Computed values

LiY5Mo2O12 (space group Cm) / r²SCAN+U / shear modulus G 70 GPa / elastic modulus 184 GPa
Mg2CdTe3 (space group Cc) / r²SCAN / cell volume per atom 34 A^3/atom
B1 C1 Na1 (space group P6_3/mmc) / r²SCAN+rVV10 / shear modulus G 121 GPa / elastic modulus 285 GPa
Sr8Ga16S31 (space group P1) / an estimate of Ce³⁺'s light (r²SCAN+U ΔSCF and a learned potential's force constants, scaled to measurement) / est. Ce(III) 5d-to-4f transition energy in emission 2.45 eV
CdI2-type silicon disulfide, orbitals: S Si / r²SCAN+D3 / relative S-p weight at the conduction band edge of the isolated layer 39 % / relative Si-s weight at the conduction band edge of the isolated layer 43 % / relative Si-p weight at the conduction band edge of the isolated layer 0.00 %
Cd1 Cu2 Se2 Si1 Te2 (space group C2), (100) facet / r²SCAN / ionisation energy 4.9 eV
O5 Sb1 V1 (space group Pnma) / r²SCAN+U / net magnetization 0.0 μB per atom
NdCo2B2 (space group I4/mmm) / r²SCAN / cell volume per atom 13 A^3/atom [experiment: NdCo2B2 (P-1): volume = 12.69 Å³/atom (300 K, diffraction)]
lanthanum bismuth niobium oxide (La12Bi3NbO28) (space group P2/m), ISPIN = 1 / r²SCANh / formation energy from the elements -3.1 eV atom⁻¹
BaCo2Nb2O8 (space group I41/acd) / r²SCAN+U / maximum local moment m_max 2.60 μ_B / volume magnetization μ0M 0.00 T / E(lowest non-FM order) − E(FM) -7 meV per magnetic atom
La3TiBi5 (space group P63/mcm) / r²SCAN+rVV10 / cell volume per atom 30 A^3/atom [experiment: volume = 29.26 Å³/atom (293 K, diffraction)]
lanthanum palladium iodide (LaPdI) (space group P-3m1) / r²SCAN+rVV10 / shear modulus G 10 GPa / elastic modulus 27 GPa